Calculated properties

compound  space group  system  measured  theory  remark  result
cubic IrSi2  Fm-3m  -  -  vdW-DF2  -  density of states within about 0.2 eV of the Fermi level 0.392 states/eV per atom; mean Fermi velocity 7.431 10⁵ m/s; shear modulus (Hill average) 18.69 GPa; Young's modulus (Hill average) 53.61 GPa; elastic constant C11 155.5 GPa; elastic constant C12 125.0 GPa
monoclinic BiSnAg2In  C2/m  -  -  HSE06  -  computed band gap 0.00 eV
LiHgSeH  R-3m  -  -  PET-OMat-S (machine-learned potential)  -  elastic constant C11 32.87 GPa; elastic constant C12 32.02 GPa; elastic constant C13 20.32 GPa; elastic constant C33 27.27 GPa; elastic constant C44 -2.94 GPa
hexagonal MnTe  P63/mmc  under biaxial strain of -1% in the (0001) plane  -  LDA  -  net moment 0.00 μB/atom
tetragonal BiSrCs  P4/nmm  at 2 GPa  -  r2SCAN  -  median energy of the optical transitions 3.698 eV
cubic ordered Zr0.5Ti0.5Co  Fm-3m  under biaxial strain of -2.4% in the (111) plane  -  r2SCAN  -  net moment 0.48 μB/atom
triclinic CoFeMg6C8  P-1  -  -  HSE06  -  computed band gap 0.00 eV
orthorhombic ZnSiO3  Ibam  -1% [001] uniaxial strain  unstrained ZnSiO3 (C2/c): volume = 11.05 Å³/atom (diffraction)  r2SCAN  -  volume 13.9 Å³/atom
hexagonal IrTiGe  P-6m2  -  -  PBEsol+DMFT  -  largest lasting moment of a d shell in the paramagnet 0.200 μB; largest instantaneous moment of a d shell 1.615 μB; mass enhancement of the quasiparticles 1.167
orthorhombic MnRbKF5  Pmmm  -  -  r2SCAN  -  largest spin moment on one atom 3.727 μB
trigonal Mg5Cd3S4Se4  P3m1  -  -  HSE06  -  computed band gap 2.36 eV
CsCl-type SrO  -  -  SrO (rock-salt, Fm-3m): density = 5.1 g/cm³  HSE06  -  lattice constant a 3.108 Å; density 5.732 g/cm³; mean distance to the nearest neighbour 2.691 Å; shortest distance from Sr to its first shell of neighbours 2.691 Å; longest distance from Sr to its first shell of neighbours 2.691 Å
tetragonal Pt8Rh  I4/mmm  -  -  HSE06  -  computed band gap 0.00 eV
Tl2InBr4Cl  I4mm  -  -  LDA  doubtful  hole mass (harmonic mean over directions) 1.541 m_e
tetragonal ordered TaW0.8Mo0.2  P4/mmm  -  -  PET-OMat-S (machine-learned potential)  -  energy of formation -0.11 eV/atom
cubic VKCs2Br6  Fm-3m  spin-paired calculation  -  PBEsol  doubtful: the average over energy may be far from the value at the Fermi level itself, and can even change the other way  density of states within about 0.4 eV of the Fermi level 0.820 states/eV per atom
tetragonal TiCrV2  P4/mmm  -  -  PBEsol  -  density of states within about 0.2 eV of the Fermi level 1.641 states/eV per atom; mean Fermi velocity 3.493 10⁵ m/s; shear modulus (Hill average) 37.01 GPa; Young's modulus (Hill average) 104.1 GPa; elastic constant C11 245.9 GPa; elastic constant C12 174.5 GPa
tetragonal Cu5VNb4  P4/mmm  -  -  SevenNet-l3i5 (machine-learned potential)  -  energy of formation 0.16 eV/atom
Mg2NiCu  Fm-3m  -  -  HSE06  -  energy of formation -0.12 eV/atom
rhombohedral CrFrS2  R-3m  -  -  MS2  -  mean electron mass 0.46 m_e
cinnabar (HgS)  -  +4.5% shear deformation between [1-100] and [11-20]  unstrained HgS (red HgS, P3121): band gap = 2.1 eV  SCAN0  -  computed band gap 3.33 eV
monoclinic CH3F  P21/c  at 4 GPa  -  LDA  doubtful: the cells may differ in a second way, such as a distortion that only some of them made, so their differences needn't come from the stated change  mean electron mass 0.95 m_e
As4S3Te3  -  sheet  -  PBEsol  -  lattice constant a 3.781 Å; lattice constant b 6.665 Å; mean distance to the nearest neighbour 2.538 Å; height between the outermost atoms 6.767 Å; shortest distance from As to its first shell of neighbours 2.341 Å; longest distance from As to its first shell of neighbours 3.251 Å
trigonal PtFe2Co3  P3m1  -  -  LDA  -  density of states within about 0.2 eV of the Fermi level 1.146 states/eV per atom; spin polarisation near the Fermi level -64.55 %; largest spin moment on one atom 2.618 μB
Sn4Hg3PbSe2Te6  Pm  -  -  PBEsol  -  volume 28.6 Å³/atom
brannerite-type V2CdO6  C2/m  -  volume = 12.01 Å³/atom (diffraction)  PBEsol  -  volume 11.8 Å³/atom
titanite-type CaGe2O5  C2/c  under biaxial strain of +2.4% in the (100) plane  -  rMS-RPBEl  -  computed smallest direct gap 2.631 eV
monoclinic Pt4Co3Fe2  C2/m  -  -  r2SCAN  -  energy of formation -0.23 eV/atom
monoclinic Na2H2Te  C2/c  -  -  PBEsol  -  energy of formation -0.53 eV/atom
BaTiS3  Pm-3m  -  BaTiS3 (P63/mmc): volume = 22.92 Å³/atom (diffraction)  HISS  -  volume 21.9 Å³/atom
cubic Ge7C  P-43m  under biaxial strain of -0.8% in the (111) plane  -  PBEsol  -  volume 19.6 Å³/atom
MnFeCo3Ni3  Cccm  +2% biaxial strain in the (001) plane  -  MEAM (force field)  -  energy relative to the unstrained cell 6.523 meV/atom; mean in-plane stress, positive in tension 4.533 GPa